DFT results

B3LYP run on scheelite-type barium molybdate(VI), Ag_Mo, 1 in 4 finished: computed largest gap near EF = 1.879 eV, computed energy gap between occupied and unoccupied states = 1.879 eV, cell spin magnetic moment = 3 Bohr magnetons, maximum local spin moment = 0.777 Bohr magnetons; vs expt.: undoped BaMoO4 (scheelite, I41/a): optical gap 4.5 eV (powder, ball-milled 5 h at 500 rpm, crystallite size 24 nm, UV-Vis absorption)
DD-RSH-CAM run on ordered Cd0.75Hg0.25Te in I-42m finished: computed largest gap near EF = 1.265 eV, computed energy gap between occupied and unoccupied states = 1.265 eV; vs expt.: Cd0.75Hg0.25Te (alloy, F-43m): optical gap 1.15 eV (film, electrodeposited as x = 0.72, annealed at 300 C with Hg loss, optical absorption)
r2SCANh run on TiVO4 in Pmc21 finished: computed largest gap near EF = 1.541 eV, computed energy gap between occupied and unoccupied states = 1.541 eV, maximum local spin moment = 0.796 Bohr magnetons
DD-r2SCANH run on ordered Mg0.4Zn0.6S0.2Se0.8 in R3m finished: computed largest gap near EF = 3.317 eV, computed energy gap between occupied and unoccupied states = 3.317 eV
HSEsol run on tetragonal SrTiO3 in I4/mcm finished: computed largest gap near EF = 3.399 eV, computed energy gap between occupied and unoccupied states = 3.399 eV; vs expt.: band gap 3.26 eV (perovskite, single crystal, 3 K, optical absorption)
HSE06 hybrid DFT run on Cu2ZnSiSe4 (copper zinc silicon selenide) in Pmn2_1, Ga_Cu, 1 in 8 finished: computed largest gap near EF = 1.622 eV, computed energy gap between occupied and unoccupied states = 1.622 eV; vs expt.: undoped Cu2ZnSiSe4 (wurtz-stannite, Pmn21): band gap 2.2 eV (indirect, E parallel to c, extrapolated to 0 K)
optPBE-vdW run on AlBa3N3 in P6_3/m finished: computed largest gap near EF = 0.315 eV, computed energy gap between occupied and unoccupied states = 0.315 eV
r2SCANh run on Ge5Si7 in Pm finished: computed largest gap near EF = 1.008 eV, computed energy gap between occupied and unoccupied states = 1.008 eV
DD-RSH-CAM run on AlCuSTe in Cc, As_Te, 1 in 10 (remark: doubtful: a hybrid seldom loses a moment, so this one has probably kept a false state from its start) finished: computed largest gap near EF = 2.400 eV, computed energy gap between occupied and unoccupied states = 0.000 eV, cell spin magnetic moment = 0.000 Bohr magnetons, maximum local spin moment = 0.000 Bohr magnetons
BLYP run on PtS7Sn3Te in R3m, Va_Sn^{0}, 24-atom cell (remark: doubtful) finished: computed largest gap near EF = 0.265 eV
HSE06 hybrid DFT run on Li18Th9As16Se2 in R3m, far pair finished: computed largest gap near EF = 1.451 eV, computed energy gap between occupied and unoccupied states = 0.000 eV
vdW-DF-cx run on Al6P4AsSb in Pm, Te substituting for P (site 4 of 4), 1 in 16 finished: computed largest gap near EF = 0.535 eV, computed energy gap between occupied and unoccupied states = 0.000 eV
r2SCAN meta-GGA run on MgFeAlO4 in Imma, N substituting for O (next to 2 Al, 1 Fe and 1 Mg), 1 in 16 finished: computed largest gap near EF = 0.743 eV, computed energy gap between occupied and unoccupied states = 0.743 eV
HSE06 hybrid DFT run on Zn2TiO4 (dizinc titanate) in Imma, Li_Zn (4-fold site), 1 in 8 (remark: doubtful: a hybrid seldom loses a moment, so this one has probably kept a false state from its start) finished: computed largest gap near EF = 3.130 eV, computed energy gap between occupied and unoccupied states = 0.000 eV, cell spin magnetic moment = 0.001 Bohr magnetons, maximum local spin moment = 0.000 Bohr magnetons; vs expt.: undoped Zn2TiO4 (cubic inverse spinel, Fd-3m): optical gap 3.44 eV (direct Tauc plot, phase assigned within multiphase powder, diffuse reflectance Tauc plot)
optB88-vdW run on GaAl2As2Sb in Imm2 finished: computed largest gap near EF = 1.056 eV, computed energy gap between occupied and unoccupied states = 1.056 eV
TASK run on ordered HfS1.25Se0.75 in P3m1, Va_S^{0} (site 1 of 5), 36-atom cell (remark: doubtful) finished: computed largest gap near EF = 1.204 eV
r2SCAN+D3(BJ)-ATM run on ordered In0.625Ga0.125Al0.25As in Pm finished: computed largest gap near EF = 0.599 eV, computed energy gap between occupied and unoccupied states = 0.599 eV
HSE06 hybrid DFT run on Ga2BAs2Sb in No. 8, substitutional Zn impurity at the B site, 1-in-5 replacement finished: computed largest gap near EF = 1.306 eV, computed energy gap between occupied and unoccupied states = 0.000 eV
DFT (PBEsol) run on Be2La2O5 in C2/c, P_O (site 3 of 4), 1 in 20 finished: computed largest gap near EF = 2.014 eV, computed energy gap between occupied and unoccupied states = 0.509 eV
HSE06 hybrid DFT run on KRhSe2 in R-3m finished: computed largest gap near EF = 1.817 eV, computed energy gap between occupied and unoccupied states = 1.817 eV
DD-RSH-CAM run on CdO4SiZn in Cm, Au_Zn (3-fold site), 1 in 4 finished: computed largest gap near EF = 3.324 eV, computed energy gap between occupied and unoccupied states = 3.324 eV, cell spin magnetic moment = 1 Bohr magnetons, maximum local spin moment = 0.460 Bohr magnetons
MN12-SX run on PbTe4Y2 in P-1, Va_Te^{0} (5-fold site), 35-atom cell finished: computed largest gap near EF = 0.957 eV
HSE06 hybrid DFT run on ordered Ga0.25Al0.75As in Cm, Va_As^{0} (site 3 of 8), 32-atom cell (remark: doubtful: the run may have ended in a false, metastable or unconverged electronic or spin state) finished: computed largest gap near EF = 0.612 eV; vs expt.: undoped Ga0.25Al0.75As (alloy, F-43m): band gap 2.0 eV (300 K, indirect, Schottky barrier photoresponse)
HISS run on Zn3MoN4 in Pmn21 finished: computed largest gap near EF = 3.911 eV, computed energy gap between occupied and unoccupied states = 3.911 eV
DFT (PBEsol) run on gamma-Ge3N4 in Fd-3m, Be substituting for Ge (6-fold site), 1 in 12 finished: computed largest gap near EF = 1.811 eV, computed energy gap between occupied and unoccupied states = 1.811 eV
HSE06+D3(BJ) run on WCl3Br in C2/m (remark: doubtful) finished: computed largest gap near EF = 1.093 eV
HSE06 hybrid DFT run on CuF6Y in R-3, Cd_Cu, 1 in 4 finished: computed largest gap near EF = 4.805 eV, computed energy gap between occupied and unoccupied states = 0.563 eV, cell spin magnetic moment = 7 Bohr magnetons, maximum local spin moment = 1.263 Bohr magnetons
vdW-DF3-opt1 run on Sb2SnTe4 in R-3m, Hf_Sn, 1 in 4 finished: computed largest gap near EF = 0.365 eV, computed energy gap between occupied and unoccupied states = 0.000 eV
HSE06 hybrid DFT run on Ba4HfO6 in R-3c finished: computed largest gap near EF = 4.512 eV, computed energy gap between occupied and unoccupied states = 4.512 eV
HISS run on F2O3Te2 in P-1 finished: computed largest gap near EF = 5.455 eV, computed energy gap between occupied and unoccupied states = 5.455 eV
PBEsol+SOC run on MgNiO7P2 in C2 (remark: doubtful) finished: computed largest gap near EF = 2.226 eV
HISS run on ZnC4H2O4 in C2/c, P_C (next to 1 H), 6.25% P (remark: doubtful) finished: computed largest gap near EF = 2.963 eV